First-principles data

With HSE06@PBE, we obtain for the V_O⁰ defect (site 6 of 6) in AlGa3O6 (Cm, monoclinic) (30-atom cell) a calculated widest gap near the Fermi level of 3.179 eV and a calculated gap between filled and empty levels of 3.179 eV. When Al0.5Ga1.5O3 (alloy, monoclinic beta, C2/m) is measured, the band gap is 5.15 eV (film, XPS energy loss onset).
With GGA-PBEsol, we obtain for the Ge_Ga defect in chalcopyrite LiGaTe2 (1 in 10) a calculated widest gap near the Fermi level of 0.836 eV and a calculated gap between filled and empty levels of 0.123 eV. As measured, undoped LiGaTe2 (chalcopyrite, I-42d) has a band gap of 2.31 eV.
With GGA-PBEsol, we obtain for the Cd_Ga defect in YSc2Ga2N5 (R-3m, rhombohedral) (1 in 6) a calculated widest gap near the Fermi level of 1.074 eV and a calculated gap between filled and empty levels of 0.000 eV.
With HSE06@PBE, we obtain for Mg2SnGeO6 (R3, rhombohedral) a calculated widest gap near the Fermi level of 4.593 eV and a calculated gap between filled and empty levels of 4.593 eV.
With LDA, we obtain for SnSi4Ge5 (Cm, monoclinic) a calculated widest gap near the Fermi level of 0.475 eV and a calculated gap between filled and empty levels of 0.475 eV.
Calculations on triclinic Mg2B2O5 with PBE+D3(BJ) yield a calculated widest gap near the Fermi level of 5.099 eV and a calculated gap between filled and empty levels of 5.099 eV.
With GGA-PBEsol, we obtain for the In_Ga defect (6-fold site) in inverse spinel MgGa2O4 (Imma, orthorhombic) (1 in 8) a calculated widest gap near the Fermi level of 2.462 eV and a calculated gap between filled and empty levels of 2.462 eV.
With LAK, we obtain for Ge3Si3N8 (R3, rhombohedral) a calculated widest gap near the Fermi level of 3.941 eV and a calculated gap between filled and empty levels of 3.941 eV.